Computed values

Formula, Space group, System, Theory, Remark, Result, experimental value
ordered W₀.₇₅Mo₀.₂₅, P2/m, -, EAM (force field), -, mean atomic volume 15.9 A^3/atom, -
ordered W₀.₅Mo₀.₅N, Pmm2, (010) in-plane biaxial strain of +1%, DFT-LDA, -, distance from nitrogen to the furthest atom in its first coordination sphere 2.202 Å; lattice strain perpendicular to the (010) planes -0.692 %, -
Co₃CuGa, P2₁3, -, DFT (PBE), -, E_f 0.10 eV atom⁻¹, -
PbSiCTe, R3m, -, DFT (PBE), doubtful: it includes the strain energy of another functional's geometry, E_f 0.58 eV atom⁻¹, -
TiMo, Cmmm, -, PET-MAD-S 1.6 (machine-learned potential), -, mean atomic volume 16.0 A^3/atom, -
O₂Sn, P4₂/nmc, -, r2SCANh, -, calculated VBM–CBM gap 2.28 eV, "O2Sn (P42/mnm): band gap 3.6 eV (300 K, optical)"
AlPdScZn, F4̄3m, -, DFT (PBE), -, calculated VBM–CBM gap 0.00 eV, -
AsBiS₆SnTl₂, P3, -, MACE-MPA-0 (machine-learned potential), -, GH 10.18 GPa; VRH Young's modulus 26.71 GPa; second-order elastic constant C11 51.79 GPa; second-order elastic constant C12 22.22 GPa; second-order elastic constant C13 11.99 GPa; second-order elastic constant C33 29.35 GPa, -
TiAs, Fm-3m, -4.5% biaxial strain in the (001) plane, r2SCAN meta-GGA, -, "DOS near EF (about ±0.2 eV) 0.681 states/eV per atom; average vF 4.955 10⁵ m/s; strain energy 84.84 meV per atom; average in-plane normal stress (+ tensile, − compressive) -18.97 GPa", -
BaIn₂O₅Sr, Cc, -, SevenNet-0 (machine-learned potential), -, E_f -2.12 eV atom⁻¹, -
ordered Hf₀.₅Zr₀.₅CuSi₂, P4mm, -, PET-OMat-S (machine-learned potential), -, mean atomic volume 15.4 A^3/atom, -
MoReS₃Se, P3m1, (0001) in-plane biaxial strain of +1%, PBE+D3(BJ), -, "DOS near EF (about ±0.2 eV) 0.449 states/eV per atom; strain energy 1.956 meV per atom; average in-plane normal stress (+ tensile, − compressive) 1.737 GPa", -
NbO₈Ti₃, C2/m, (100) in-plane biaxial strain of -2.4%, GFN1-xTB (tight binding), -, "strain energy 7.492 meV per atom; average in-plane normal stress (+ tensile, − compressive) -5.587 GPa", -
O₂Si, P6₄22, uniaxially strained by +1.5% along [11̄00], DFT (PBE), -, calculated minimum direct energy gap 5.735 eV, "unstrained O2Si (P42/mnm): optical gap 8.75 eV (single crystal, 290 K, optical absorption threshold)"
GaMg₄Ni₅, P4/m, -, DFT-LDA, -, calculated VBM–CBM gap 0.00 eV, -
ordered Ba₀.₅Sr₀.₅ZrO₃, P4/mmm, -, rigid-ion Morse (force field), -, mean atomic volume 14.6 A^3/atom, -
AsHLi₄, I4₁/a, uniaxially strained by -1.5% along [001], DFT (PBEsol), -, calculated VBM–CBM gap 0.87 eV, -
PbSnGe2, P3m1, -, DFT (PBE), -, calculated VBM–CBM gap 0.00 eV, -
LiPd₂Sn, Fm3̄m, -, rev-vdW-DF2, -, second-order elastic constant C44 50.83 GPa; Poisson's ratio from the Hill-averaged bulk and shear moduli 0.420, -
ordered Hf₀.₂₅Zr₀.₇₅Si, Pmma, -, DFT-LDA, -, E_f -0.62 eV atom⁻¹, -
ordered BeTe₀.₅S₀.₅, P4̄m2, -, HSE06 hybrid DFT, -, calculated VBM–CBM gap 2.42 eV, -
zinc-blende CdTe, F-43m, +0.5% uniaxial strain along [001], SCAN, -, mean atomic volume 34.5 A^3/atom, unstrained CdTe (F-43m): volume 34.01 Å³/atom (diffraction)
Mo₃N₆NbTi₂, P3m1, under 7.5 GPa pressure, MACE-MPA-0 (machine-learned potential), -, mean atomic volume 10.0 A^3/atom, -
Bi₂Pt, I4/mmm, (001) in-plane biaxial strain of +2%, optB88-vdW, -, "DOS near EF (about ±0.2 eV) 0.462 states/eV per atom; average in-plane normal stress (+ tensile, − compressive) 1.662 GPa", -
CuO₂Sn, -, "isolated sheet, biaxially strained in plane by +2.25%", DFT-LDA, "doubtful: the average over energy may be far from the value at the Fermi level itself, and can even change the other way", DOS near EF (about ±0.2 eV) 0.328 states/eV per atom, -
Sc2InN3, Immm, -, PET-MAD-S 1.6 (machine-learned potential), -, minimum optical phonon frequency ω_min at the Γ point (imaginary modes negative) 149.0 cm⁻¹, -
Gd₂Se₄Sr, I4̄2d, -, PBE+U, -, E_f -2.16 eV atom⁻¹, -
MoTe₂, -, "isolated sheet, uniaxial strain εyy = +0.8%, y in-plane and ⊥ shortest lattice vector", DFT-LDA, -, calculated VBM–CBM gap 1.14 eV, -
HfRu2N3, P-3m1, -, PBE+rVV10L, -, mean atomic volume 10.2 A^3/atom, -
CuInO₂, P3m1, lattice fixed to that of CuGaO₂, PBE+U, -, DOS near EF (about ±0.2 eV) 0.388 states/eV per atom; average vF 2.099 10⁵ m/s, -
w-BN, P63mc, -2% biaxial strain in the (10-10) plane, DFT (PBE), without LO-TO splitting, maximum zone-center phonon frequency (no LO-TO splitting) 1138 cm⁻¹, "unstrained BN (hexagonal, AA' stacking, P63/mmc): highest zone-centre phonon 1367 cm⁻¹ (infrared spectroscopy)"
VMn5O8, C2/m, -, PBE+U, -, largest local magnetic moment (spin contribution) 4.610 μB, -